Simulation summary

* cubic CLu3Sn (No. 221): MS0 average volume per atom 21 Å³/atom
* rhombohedral As4Ga7PSb2 (No. 160): MS1 computed band-gap energy 0.0 eV
* rhombohedral Fe3VZr2 (No. 166): PBEsol elastic stiffness coefficient c13 130.3 GPa, elastic stiffness coefficient c33 224.4 GPa, elastic stiffness coefficient c44 40.47 GPa, largest local spin magnetic moment μ_spin 0.928 μB, ν (Hill average) 0.351, polycrystalline longitudinal sound velocity 5.683 km/s
* RhPdCuAl (F-43m): vdW-DF-cx N(E) within ~0.2 eV of EF 0.280 states/eV per atom, average Fermi velocity 6.281 10⁵ m/s
* CaMgPCl (R-3m): HSE06+D3 computed band-gap energy 2.9 eV
* tetragonal GeMn4Sn3Sr4 (No. 107): HSEsol (remark: not the ground state) N(E) within ~0.4 eV of EF 0.274 states/eV per atom, spin polarisation of the electronic states near the Fermi level -36.72 %, largest local spin magnetic moment μ_spin 4.532 μB
* Li4CuNBrCl (Imm2), -1% biaxial strain in the (010) plane: r2SCAN cell length a 3.612 angstrom, unit-cell edge length b 6.159 angstrom, unit-cell edge length c 11.63 angstrom, D_calc 2.833 g/cm^3, mean nearest-neighbor separation 2.088 angstrom, minimum first-shell coordination distance d_min of Li 1.972 angstrom
* trigonal FeHf3Mn2Sb6 (No. 162): SevenNet-0 (machine-learned potential) transverse acoustic velocity vT in polycrystalline form 1.664 km/s, θD from the mean sound velocity 197.3 K
* tetragonal O4PtTi (No. 109), on the lattice of SnPtO4: DD-r2SCANH computed min. direct gap 1.899 eV
* cubic BeO (No. 216), +2% biaxial strain in the (110) plane: MS-B86bl average volume per atom 7 Å³/atom; vs lab value: unstrained BeO (P63mc): volume = 6.90 Å³/atom (diffraction)
* InGa2AlP4 (P3m1): r2SCAN frequency of the lowest Γ-point optical mode (negative values denote imaginary frequencies) 54.65 cm-1
* monoclinic CaPb2SnTe4 (No. 10), +2.4% uniaxial strain along [001]: mBJ computed band-gap energy 0.8 eV
* monoclinic S3TeW2 (No. 6): rev-vdW-DF2 computed band-gap energy 0.9 eV
* trigonal CrGa2Te4 (No. 164): TM (remark: doubtful: it includes the strain energy of another functional's geometry) E_f -0.2 eV/atom
* Ag2CoSn (P63/mmc), on the lattice of Mg2CoSn: r2SCAN net magnetization 0.4 μB per atom
* CsRbC2N2 (Pmm2): r2SCAN0 (remark: doubtful: the cell and its end members may not have kept one structure) mixing enthalpy with respect to Pmmn RbCN and Pmmn CsCN 10.06 meV per atom
* rhombohedral CaPbTe2 (No. 166): LDA (remark: without LO-TO splitting) highest phonon wavenumber at q = 0 (without LO–TO splitting) 183 cm-1
* CY2 electride (No. 166): rev-vdW-DF2 (remark: without LO-TO splitting) highest phonon wavenumber at q = 0 (without LO–TO splitting) 365 cm-1
* Al2B3P4As (R3m): PET-MAD-S 1.6 (machine-learned potential) E_f -0.3 eV/atom
* hexagonal GeInSb (No. 186), on the lattice of InSnSb: HSE06 N(E) within ~0.2 eV of EF 0.335 states/eV per atom
* NbIr3 (P63/mmc), on the lattice of WIr3: r2SCAN (remark: without LO-TO splitting) highest phonon wavenumber at q = 0 (without LO–TO splitting) 236 cm-1
* tetragonal Al2ZnZr2 (No. 139): r2SCAN out-of-plane (c-axis) ρλ product 19.88 10⁻¹⁶ Ω m²
* tetragonal AlPt (No. 129): optB86b-vdW (remark: doubtful: it includes the strain energy of another functional's geometry) relative energy vs. the P213 polymorph 86.22 meV per atom
* hexagonal CoN2W (No. 186): PBEsol+SOC (remark: not the ground state) N(E) within ~0.2 eV of EF 0.846 states/eV per atom, largest local spin magnetic moment μ_spin 2.116 μB, maximum absolute site-resolved orbital moment m_orb 0.159 μB